First-principles data

GaGeO3 (space group P-31m), -2.4% uniaxial strain along [11-20] / PBEsol / static dielectric constant 10.0
AlPdTiLi (space group F-43m) / PBEsol (remark: doubtful) / static dielectric constant 32.4
PbSi5C6 (space group P-4m2) / PBEsol (remark: doubtful) / static dielectric constant 12.3
MgH4O2Cl2 (space group C2/m) / r²SCAN / static dielectric constant 5.7
TaNO (space group C2/m), -2.4% biaxial strain in the (001) plane / r²SCAN / static dielectric constant 29.9
AlSb (space group P4_2/mnm) / PBEsol (remark: doubtful) / static dielectric constant 12.5 [experiment: AlSb (F-43m): static permittivity 12.04]
ordered Mg0.5Zn0.5Se0.5Te0.5 (space group R3m) / PBEsol / static dielectric constant 9.3
HgLi2SiS2Se2 (space group C2) / PBEsol / static dielectric constant 10.9
Ca2SF2 (space group P-3m1), +1.5% shear strain between [0001] and [1-100] / PBEsol / static dielectric constant 9.4
KCsS (space group F-43m) / PBEsol / static dielectric constant 7.2
Ba2OBrI (space group C2/m) / r²SCAN / static dielectric constant 7.0
Cs2Rb2OI2 (space group I4/mmm) / r2SCAN+D3(BJ)-ATM / static dielectric constant 6.5